First-principles data

HSE06@PBE run on hexagonal BN, uniaxial ε_[11-20] = +1.6%, ε⊥ = 0 finished: computed lowest direct band-gap energy E_dir = 4.774 eV; vs measured: BN (hexagonal (h-BN), P63/mmc): smallest direct gap = 6.45 eV (film, doped, 300 K, photocurrent excitation spectroscopy)
GW (G₀W₀@PBE) run on SrLaGaO4 (#107), biaxially strained by -1.5% in the (100) plane finished: computed lowest direct band-gap energy E_dir = 5.447 eV
WC run on Sr2ScNbO6 (#38), biaxially strained by +1.5% in the (010) plane finished: computed lowest direct band-gap energy E_dir = 1.490 eV
HSE06@PBE run on SrHfO3 (#74), uniaxially strained by -1% along [100] finished: computed lowest direct band-gap energy E_dir = 5.925 eV; vs measured: SrHfO3 (Pnma): band gap = 6.1 eV (film, spectroscopic ellipsometry)
HSE06@PBE run on LiGaO2 (Pna21), +1% biaxial strain in the (010) plane finished: computed lowest direct band-gap energy E_dir = 4.785 eV; vs measured: unstrained LiGaO2 (orthorhombic, Pna21): band gap = 5.6 eV
HSE06@PBE run on HfSnO4 (#123), at a pressure of 12 GPa finished: computed lowest direct band-gap energy E_dir = 2.821 eV
HSE06@PBE run on Sn2SiGeO8 (Immm), -1.5% biaxial strain in the (001) plane finished: computed lowest direct band-gap energy E_dir = 3.730 eV
GW (G₀W₀@PBE) run on NaI (#225) finished: computed lowest direct band-gap energy E_dir = 5.602 eV; vs measured: band gap = 5.9 eV (at an uncertain temperature)
hybrid DFT (HSE06) run on CuBiOCl2 (Cmcm) finished: computed lowest direct band-gap energy E_dir = 1.581 eV
hybrid DFT (HSE06) run on ZnGeN2 (#156) finished: computed lowest direct band-gap energy E_dir = 0.532 eV; vs measured: ZnGeN2 (Pna21): band gap = 3.2 eV
PBE+D3(BJ) run on WSSe (#187), biaxially strained by -0.8% in the (0001) plane finished: computed lowest direct band-gap energy E_dir = 1.647 eV; vs measured: WSSe (alloy, P63/mmc): optical gap = 1.77 eV (1 layer, micro-photoluminescence peak)
HSE06@PBE run on alpha-Ga2O3 (R-3c), -1% uniaxial strain along [0001] finished: computed lowest direct band-gap energy E_dir = 4.593 eV; vs measured: unstrained Ga2O3 (α (corundum), R-3c): smallest direct gap = 5.3 eV
HSE06@PBE run on CaNbAsO6 (#149), using the PbNbAsO6 cell parameters finished: computed lowest direct band-gap energy E_dir = 4.079 eV
r2SCAN+D4 run on Al8Se7S (Cm) finished: computed lowest direct band-gap energy E_dir = 1.583 eV
revPBE run on GaAlAsSb (#25) finished: computed lowest direct band-gap energy E_dir = 0.416 eV
PBE+D3(BJ) run on MgZn3S2Te2 (P3m1) finished: computed lowest direct band-gap energy E_dir = 0.620 eV
DFT-PBE run on omeiite (OsAs2) (#58) finished: computed lowest direct band-gap energy E_dir = 0.914 eV
MS2 run on LiMg6GaO8 (P4/mmm) finished: computed lowest direct band-gap energy E_dir = 3.155 eV
GW (G₀W₀@LDA) run on CsCl-type CsBr finished: computed lowest direct band-gap energy E_dir = 6.671 eV; vs measured: band gap = 7.3 eV
HSE06@PBE run on Na3Cl2I (#164), biaxially strained by +2.4% in the (0001) plane finished: computed lowest direct band-gap energy E_dir = 3.980 eV
HSE06@PBE run on KLaHf2O6 (P4/mmm) finished: computed lowest direct band-gap energy E_dir = 5.466 eV
HSE06@PBE run on Li2TaNbO6 (#148), uniaxial ε_[11-20] = +3%, ε⊥ = 0 finished: computed lowest direct band-gap energy E_dir = 4.714 eV
HSE06@PBE run on GaB4P5 (#8), biaxially strained by -1.2% in the (001) plane finished: computed lowest direct band-gap energy E_dir = 1.296 eV
PBE0@PBE run on KLiHfN2 (#115) finished: computed lowest direct band-gap energy E_dir = 4.380 eV
hybrid DFT (HSE06) run on SiC (#187), uniaxially strained by -2% along [1-100] finished: computed lowest direct band-gap energy E_dir = 2.788 eV; vs measured: unstrained SiC (cubic, F-43m): smallest direct gap = 6.0 eV (300 K)
WC run on ordered Cd0.5Zn0.5Te (#156), at a pressure of 1.5 GPa finished: computed lowest direct band-gap energy E_dir = 0.799 eV
hybrid DFT (HSE06) run on HfZrSe4 (P-3m1), -1% biaxial strain in the (0001) plane finished: computed lowest direct band-gap energy E_dir = 1.757 eV
DFT-PBE run on ScGaAl2N4 (#111) finished: computed lowest direct band-gap energy E_dir = 3.246 eV
HSE06@PBE run on HfC (#186) finished: computed lowest direct band-gap energy E_dir = 1.596 eV
GW (G₀W₀@PBE) run on ordered Mg0.75Zn0.25O (#221), [001], [110] shear strain component = +1.2% finished: computed lowest direct band-gap energy E_dir = 5.112 eV
PBE0@PBE run on Pb3SeO6 (#11) finished: computed lowest direct band-gap energy E_dir = 4.284 eV
PBE0@PBE run on AlTaO4 (#109) finished: computed lowest direct band-gap energy E_dir = 5.277 eV